We ran DFT (PBE) on Cr₂PAs (space group Pmn2₁) (+3% uniaxial strain along [010], other dimensions held) (remark: doubtful) and found that its net spin moment is 0.4 μB per atom. We ran DFT (r2SCAN) on fcc iron (space group Fm3̄m) (remark: doubtful) and found that its net spin moment is 2.7 μB per atom. Experimentally, Fe (fcc, Fm-3m) has a saturation moment per atom of 2.5 μB (film, metastable fcc, epitaxial, high-spin, lattice constant 3.65 A). We ran DFT (PBE) on the molybdenum tungsten sulfide MoWS₄ (space group P2₁/c) (at 5 GPa) (remark: doubtful) and found that its net spin moment is 0.2 μB per atom. When AlInMnNi intermetallic (space group P4/mmm) (+2% biaxial strain in the (001) plane) is calculated with DFT (PBE), the net spin moment is 0.7 μB per atom. When perovskite strontium cobaltite (-2.4% biaxial strain in the (001) plane) is calculated with DFT (PBE), the net spin moment is 0.5 μB per atom. Experimentally, unstrained SrCoO3 (cubic perovskite, Pm-3m) has a saturation moment per atom of 0.5 μB. We ran rev-vdW-DF2 on iron telluride (FeTe) (space group Cmme) (-2.4% biaxial strain in the (001) plane) and found that its net spin moment is 0.0 μB per atom. We ran DFT (PBEsol) on the barium chromium antimonide BaCrSb₂ (space group I4/mmm) (+0.8% uniaxial strain along [001]) and found that its net spin moment is 0.0 μB per atom. When the barium titanium oxide BaTi₃O₆ (space group P4/mmm) (at 12 GPa) is calculated with DFT (PBE) (remark: doubtful: the run may have ended in a false, metastable or unconverged electronic or spin state), the net spin moment is 0.2 μB per atom. When the lithium gadolinium selenide LiGdSe₂ (space group R3̄m) is calculated with DFT (PBEsol), the net spin moment is 1.8 μB per atom. We ran DFT (r2SCAN) on the sodium iron titanium oxide NaFeTi₂O₆ (space group P4mm) and found that its net spin moment is 0.0 μB per atom. We ran DFT (PBE) on Fe3CoPt4 (space group C2/m) (+1% uniaxial strain along [001]) and found that its net spin moment is 1.5 μB per atom. We ran DFT (PBEsol) on C15b Ni₅Zr and found that its net spin moment is 0.0 μB per atom.